KSbS2 (space group C2/c), (001) surface plane, thickness t = 5.9 Å / HSE06@PBE / ionization energy: 5.4 eV
InGa2P2As (space group Cm) / SevenNet-l3i5 (machine-learned potential) / enthalpy of formation: -0.3 eV per atom
potassium tetrachloropalladate (space group P4/mmm) / mBJ / calculated max. energy gap near E_F: 3.809 eV / calculated highest occupied to lowest unoccupied eigenvalue gap: 1.985 eV; vs experiment: optical gap 1.83 eV (single crystal, 8 K, optical absorption)
D019 NbCo3, (0001) surface plane, thickness t = 8.3 Å / MACE-MPA-0 (machine-learned potential) / surface energy σ: 2.2 J m-2
ordered Al2Sn0.5Si0.5O5 (space group Amm2) / PBEsol / aggregate shear-wave velocity V_S: 4.755 km s⁻¹ / Θ_D (elastic): 729.5 K
Hf2ZrSeS5, two-dimensional crystal / PBE (remark: doubtful: it includes the strain energy of another functional's geometry) / enthalpy of formation: -1.5 eV per atom
ordered W0.5Mo0.5Al5 (space group P312), Si replacing Al (site 4 of 5), 1-in-30 replacement / PBEsol / electronic density of states near the Fermi level (within about 0.4 eV): 0.213 states/eV per atom
ordered Ga0.5Al0.5P (space group R3m), Hg replacing Al (site 2 of 2), 1-in-8 replacement / HSE06 (remark: doubtful) / total magnetization of the cell: 0.000 Bohr magnetons / highest spin moment of any atom: 0.000 Bohr magnetons
LiYGa4 (space group P-6m2), (11-20) surface plane, thickness t = 8.7 Å / r²SCAN (remark: doubtful: it includes the strain energy of another functional's geometry) / surface energy σ: 1.3 J m-2
HfZr2N3 (space group P-3m1) / PBEsol / electronic density of states near the Fermi level (within about 0.4 eV): 0.320 states/eV per atom
ordered LiTa0.5Nb0.5O3 (space group R3) / PBEsol / enthalpy of formation: -2.7 eV per atom
TaWN2 (space group Imm2), neutral vacant W site, 32-atom supercell / LDA / electronic density of states near the Fermi level (within about 0.4 eV): 0.227 states/eV per atom
Ca2PdCd (space group Amm2), (010) surface plane, thickness t = 6.2 Å / revPBE (remark: doubtful: it includes the strain energy of another functional's geometry) / surface energy σ: 0.6 J m-2
IrCo2Ga3 (space group P4/mmm), neutral Ir vacancy, 24-atom cell / PBEsol / mean outward NN displacement Δr around the defect: -0.034 Å / greatest distance moved by any host atom: 0.070 Å
cubic palladium disulfide / WC / electronic density of states near the Fermi level (within about 0.4 eV): 0.569 states/eV per atom
Fe6AlAsN2 (space group I-42m), (100) surface plane, thickness t = 7.8 Å / PET-OMat-S (machine-learned potential) / surface energy σ: 1.6 J m-2
1T-SnSe2 (space group P-3m1), sheet, 1 layer / LDA / EA: 5.4 eV; vs experiment: SnSe2 (P-3m1): electron affinity 5.18 eV (n-type)
InGaAl2Sb4 (space group Pm), neutral Sb-on-Ga antisite, 32-atom cell, from the pure elements / PET-OMat-S+D3(BJ) (machine-learned potential) / ΔE_f: 1.4 eV
Al3BN4 (space group Cmc21), Zn replacing Al (site 2 of 2), 1-in-18 replacement / r2SCAN+rVV10 / total magnetization of the cell: 1 Bohr magnetons / highest spin moment of any atom: 0.125 Bohr magnetons
ordered Ge0.25Si0.75O2 (space group C2), neutral vacant O site (site 2 of 4), 24-atom supercell, elemental reference states / LDA / ΔE_f: 4.4 eV
WMoS2Se2 (space group Cm), sheet, 2 layers / LDA / calculated E_gap: 1.1 eV; vs experiment: WMoS2Se2 (alloy, P63/mmc): optical gap 1.74 eV (nanostructure, UV-Vis absorbance)
niobium diselenide (space group P63/mmc), two-dimensional crystal, 1L / PBE+D3(BJ) / enthalpy of formation: -0.7 eV per atom
PdTaNbSe6 (space group Cm), two-dimensional crystal, 1L / rVV10 / energy of cleavage: 0.4 J m-2
GeSi5 (space group P3m1), (11-20) surface plane, H-passivated thin film, t = 7.8 Å / PBE / EA: 3.5 eV